DFT results

We ran r²SCAN+D3(BJ) on monoclinic GeMgO8P2 (space group C2/m, no. 12) (uniaxially strained by -2% along [001]) and found that its static dielectric constant ε0 is 8. We ran r2SCAN on Mg2Cd3Se5 (space group I-4m2) and found that its static dielectric constant ε0 is 8. We ran r2SCAN on orthorhombic NP5Rb2 (space group Fmmm, no. 69) (remark: doubtful) and found that its static dielectric constant ε0 is 8. When double perovskite AlH6K2Li (biaxially strained by +0.8% in the (001) plane) is calculated with PBEsol, the static dielectric constant ε0 is 9. We ran PBEsol on tetragonal Cd3Mg2S6Zn (space group P-4m2, no. 115) and found that its static dielectric constant ε0 is 8. When monoclinic BaHf3S8Sr (space group Cm, no. 8) is calculated with r2SCAN, the static dielectric constant ε0 is 18. When orthorhombic Ba3SeTe2 (space group Immm, no. 71) is calculated with PBEsol, the static dielectric constant ε0 is 14. When RbK3Zn2As2H2 (space group Pm) (-3.6% uniaxial strain along [001], other dimensions held) is calculated with PBEsol, the static dielectric constant ε0 is 10. When triclinic BrCl5LuRb3 (space group P1, no. 1) is calculated with PBEsol, the static dielectric constant ε0 is 7. When SrBeSbH (space group P3m1) is calculated with SOGGA11, the static dielectric constant ε0 is 14. We ran r²SCAN+D3(BJ)-ATM on monoclinic Br5SbSr4 (space group C2/m, no. 12) and found that its static dielectric constant ε0 is 7. We ran r²SCAN+D4 on ringwoodite (magnesium orthosilicate) and found that its static dielectric constant ε0 is 7. When Mg2SiO4 (forsterite, orthorhombic, Pnma) is measured, the static permittivity is 6.2. We ran r2SCAN on fluorite calcium fluoride (uniaxially strained by -2% along [110]) and found that its static dielectric constant ε0 is 7. Experiment gives unstrained CaF2 (fluorite, Fm-3m) a static permittivity of 6.7 (at 640 kHz). We ran PBEsol on triclinic K2O5SSe (space group P1, no. 1) and found that its static dielectric constant ε0 is 7. We ran r2SCAN on tetragonal germania (space group I41/amd, no. 141) and found that its static dielectric constant ε0 is 11. Measurements on GeO2 (P42/mnm) find a static permittivity of 14.5 (single crystal, in the basal plane, infrared reflectance). We ran PBEsol on monoclinic Mg3S2SeTeZn (space group Pm, no. 6) and found that its static dielectric constant ε0 is 8.